Computed values

crystal & space group & case & functional & remark & result & experiment \\
\hline
Sn2MoWO8 & Imm2 & 1 + 1 superlattice & r²SCAN & - & largest spin moment on one atom 2.324 μB & - \\
Nd$_2$O$_3$ & P$\bar{3}$m1, no. 164 & - & OFR2 & - & largest spin moment on one atom 2.254 μB & ordered moment = 1.87 μB (trigonal A-type, ceramic, for Nd, 0.28 K, neutron powder diffraction) \\
Mo$_2$Ni$_3$Pt$_3$ & R$\bar{3}$m, no. 166 & 1/1 superlattice & r²SCAN & doubtful & largest spin moment on one atom 1.343 μB & - \\
Mo$_2$Se$_4$Te$_4$TiV & P3m1, no. 156 & 1/1 superlattice & HSE06 & - & largest spin moment on one atom 1.374 μB & - \\
CeAgGe & P63mc & - & PBEsol+SOC & - & largest spin moment on one atom 0.778 μB; largest orbital moment on one atom, in size 0.571 μB & ordered moment = 1.6 μB (for Ce, neutron powder diffraction) \\
CrMnS$_4$ & P$\bar{6}$m2, no. 187 & 1/1 superlattice & HSE06+D3(BJ) & - & largest spin moment on one atom 3.016 μB & - \\
ClCrS & - & sheet, double layer, interlayer rotation 180°, Cl at the Cr top site & TM & - & largest spin moment on one atom 2.969 μB & - \\
GdLuO$_3$ & P$\bar{3}$m1, no. 164 & 2/2 superlattice & r²SCAN & - & largest spin moment on one atom 6.749 μB & - \\
Zr2Ti2Mn3Rh & P4/mmm & 4 + 4 superlattice & LDA & doubtful: the result may owe much to the strain of another method's geometry & largest spin moment on one atom 2.383 μB & - \\
EuKO$_2$ & R$\bar{3}$m, no. 166 & - & HSE06 & - & largest spin moment on one atom 5.926 μB & - \\
MgMnMo$_2$O$_8$ & P2, no. 3 & 1/1 superlattice & LDA+U & - & largest spin moment on one atom 4.421 μB & - \\
AlFe$_6$NSc & P4mm, no. 99 & 1/1 superlattice & HSE06 & - & largest spin moment on one atom 2.800 μB & - \\
ClPrS & P4/nmm, no. 129 & - & MGGAC & - & largest spin moment on one atom 1.878 μB & - \\
Br$_4$Li$_2$Mn & Cmmm, no. 65 & - & HISS & - & largest spin moment on one atom 4.667 μB & - \\
Mn2FeIr2CoGa2 & P-4m2 & - & HISS & - & largest spin moment on one atom 4.150 μB & - \\
HfTiI5Br & Cm & 1 + 1 superlattice & HSEsol & doubtful & largest spin moment on one atom 1.389 μB & - \\
CaMnO$_2$ & P4/mmm, no. 123 & 1/1 superlattice & PBEsol+U & not the ground state & largest spin moment on one atom 4.483 μB & - \\
DyAsO4 & I41/amd & - & HSEsol & - & largest spin moment on one atom 4.942 μB & - \\
rutile CoF$_2$ & - & - & r²SCAN & - & largest spin moment on one atom 2.775 μB & ordered moment = 2.57 μB (for Co, at a low temperature) \\
Br$_2$Cl$_2$MnRb$_2$ & I4/mmm, no. 139 & 1/1 superlattice & MGGAC & not the ground state & largest spin moment on one atom 4.587 μB & - \\
CrCu$_3$ & Pm$\bar{3}$m, no. 221 & - & PBEsol & not the ground state & largest spin moment on one atom 0.000 μB & - \\
BrCeSe & P4/nmm, no. 129 & - & WC & - & largest spin moment on one atom 0.956 μB & - \\
CuFeO$_4$Sr$_2$ & C2/m, no. 12 & 2/2 superlattice & WC & not the ground state & largest spin moment on one atom 2.632 μB & - \\
SmBiO2Br2 & P4mm & 1 + 1 superlattice & HSEsol & - & largest spin moment on one atom 4.921 μB & - \\